Calculated properties

Calculations on TlCu2NbS4 (space group Ama2, #40) with r²SCAN+rVV10 yield an atomic volume of 22.4 Å³ per atom.

With r²SCAN+rVV10, we obtain for KTl3Cl4 (space group P4/mmm, #123) an atomic volume of 27.0 Å³ per atom.

Calculations on thallium gallium selenide (space group I4/mcm, #140) with hybrid DFT (HSE06) yield an atomic volume of 27.0 Å³ per atom. Experiment gives it a volume of 26.01 Å³/atom (diffraction).

With DFT (r2SCAN), we obtain for LiMgAlF6 (space group P-31c, #163) an atomic volume of 9.6 Å³ per atom.